Simulation summary

Calculations on the (100) PtPd2Ag6 surface (C2/m) (t_film = 8.4 Å) with DFT (r2SCAN) yield a density of states within about 0.2 eV of the Fermi energy of 0.310 states/eV per atom.
Calculations on a neutral vacancy on the zirconium sublattice (site 1 of 5) in Hf2Zr5C3N4 (Cm) (42-atom cell, μ_i = μ_i(pure element)) with hybrid DFT (HSE06) (remark: doubtful: it includes the strain energy of another functional's geometry) yield a formation energy E_f of 8.4 eV.
With hybrid DFT (HSE06), we obtain for the (100) Sc3Ir2Cu surface (Cmmm) (t_film = 4.6 Å) a density of states within about 0.2 eV of the Fermi energy of 0.534 states/eV per atom.
Calculations on Mg2TiGeN4 (Pmn21) with hybrid DFT (HSE06) yield an enthalpy of formation of -1.0 eV atom⁻¹.
Calculations on Pb3Zn2S5 (C2/m) with MACE-MPA-0 (machine-learned potential) yield a lowest q = 0 optical phonon frequency ν_opt (minus sign if imaginary) of -48.02 cm-1.
With DFT (r2SCAN), we obtain for the (11-20) In4P3As surface (R3m) (t_film = 10.5 Å) an electron affinity of 4.0 eV.
With DFT (LDA), we obtain for a sheet of Mo2SSe2Te (remark: doubtful) an ionization energy of 5.2 eV.
Calculations on a silver dopant on a zinc site in Au3Zn (P-6m2) (1 of 9 replaced) with r²SCAN+D4+SOC (remark: doubtful) yield a density of states within about 0.4 eV of the Fermi energy of 0.383 states/eV per atom.
Calculations on the (100) Y2Sc2AlN5 surface (C2/m) (t_film = 4.7 Å) with hybrid DFT (HSE06) yield a computed VBM–CBM gap of 0.0 eV.
With DFT (PBEsol), we obtain for a lithium dopant on a gold site (7-fold site) in Au3Sn2Sb2 (C2/m) (1 of 12 replaced) a density of states within about 0.4 eV of the Fermi energy of 0.415 states/eV per atom.
Calculations on a neutral vacancy on the gallium sublattice (site 2 of 2) in GaAlBP3 (Cm) (36-atom cell, μ_i = μ_i(pure element)) with hybrid DFT (HSE06) (remark: doubtful: it includes the strain energy of another functional's geometry) yield a formation energy E_f of 4.9 eV.
Calculations on the (110) surface of Fe7Co (Fmmm) (7.9 Å film) with DFT (PBEsol) (remark: doubtful) yield a total magnetic moment per atom of 0.9 μB/atom.
Calculations on 1T-tantalum disulphide with HSE12s+SOC yield a density of states within about 0.4 eV of the Fermi energy of 0.401 states/eV per atom.
Calculations on Ba2MgUO6 (Fm-3m) with hybrid DFT (HSE06) yield a computed largest spacing between adjacent energy levels near the Fermi level of 3.980 eV and a computed E_LUMO − E_HOMO of 3.980 eV.
Calculations on a neutral vacancy on the nickel sublattice (site 2 of 2) in Ni6InSb (P-6m2) (24-atom cell, μ_i = μ_i(pure element)) with hybrid DFT (HSE06) (remark: doubtful: it includes the strain energy of another functional's geometry) yield a formation energy E_f of 0.7 eV.
Calculations on Ag2CdGeS4 (Pna21) with hybrid DFT (HSE06) yield a computed largest spacing between adjacent energy levels near the Fermi level of 2.034 eV and a computed E_LUMO − E_HOMO of 2.034 eV. Experiment gives it a band gap of 2.32 eV (UV/vis/NIR diffuse reflectance).